C8H9NO6 (P-1): calculated and measured properties

Volume
- expt.: 9.61 Å³/atom (296 K, diffraction)
- calculated, r2SCAN+rVV10: 8.86 Å³/atom